DFT results

ordered MoSe1.5Te0.5 [No. 156] (biaxially strained by -0.5% in the (0001) plane) was studied in DFT-r2SCAN, where its hole mass (harmonic mean over directions) equals 1.136 m_e.
GeSi5 [No. 10] (at 1 gigapascals) was studied in SevenNet-0 (machine-learned potential) (remark: without LO-TO splitting), where its highest zone-center phonon frequency equals 409 cm-1.
Within MACE-MPA-0 (machine-learned potential), MnPtNi [P3m1] (remark: not the ground state) is found to have a volume of 14 Å³/atom.
Within MACE-MPA-0 (machine-learned potential), NbMo2CrN4 [No. 10] (biaxially strained by +1.5% in the (100) plane) is found to have a volume of 10 Å³/atom.
Within DFT-PBEsol, Mg3Pb3S4Se2 [No. 8] is found to have a hole mass (harmonic mean over directions) of 0.543 m_e.
Within PBE+D3(BJ), ordered InTe0.5Se0.5 [No. 8] is found to have a shortest distance from In to its first shell of neighbours of 2.669 Å and a longest distance from In to its first shell of neighbours of 2.855 Å.
Within DFT-PBE, RbAuSe [No. 63] (+4.5% [001]/[010] shear strain) is found to have a mean distance to the nearest neighbour of 2.801 Å, a shortest distance from Rb to its first shell of neighbours of 3.506 Å and a longest distance from Rb to its first shell of neighbours of 4.353 Å.
BaZr3O6 [No. 123] was studied in DFT-PBE, where its density of states within about 0.2 eV of the Fermi level equals 0.556 states/eV per atom.
Within r2SCAN+D3(BJ), gray arsenic [No. 166] is found to have a density of 5.763 g/cm³, a mean distance to the nearest neighbour of 2.515 Å, a lattice constant a of 3.758 Å, a lattice constant c of 10.59 Å and a shortest distance from As to another atom of 2.515 Å. When it is measured, the density is 5.78 g/cm³ (gray, 298 K) and a = 3.76, c = 10.548 Å (α (metallic, rhombohedral), 299 K).
A 2D sheet of TiZrSe2Te2 (constrained to the HfZrSe2Te2 lattice) was studied in DFT-r2SCAN, where its work function equals 5.2 eV.
Within WC, Ga3AlP3Sb [No. 25] (remark: doubtful: it includes the strain energy of another functional's geometry) is found to have a formation energy of -0.3 eV/atom.
WSSe [No. 164] (P-3m1-ordered, unlike-pair fraction 0%) was studied in PBE0, where its calculated band gap equals 2.0 eV. In the lab, WSSe (P3m1) shows an optical gap of 1.84 eV (film, 1 layer, photoluminescence band centre).
Ba2TiSnO6 [Pmm2] (+1.5% biaxial strain in the (001) plane) was studied in RPBE, where its calculated smallest direct gap equals 1.937 eV.
Within PBEsol+D3, Ga3AlPAs3 [No. 8] (under biaxial strain of +2.4% in the (010) plane, other dimensions fixed) is found to have a hole mass (harmonic mean over directions) of 0.116 m_e.
cubic CsPbBr3 [Pm-3m] was studied in DFT-PBE, where its mean electron effective mass equals 0.22 m_e.
Na2NiF4 [No. 55] was studied in PBE+U, where its largest spin moment on one atom equals 1.840 μB.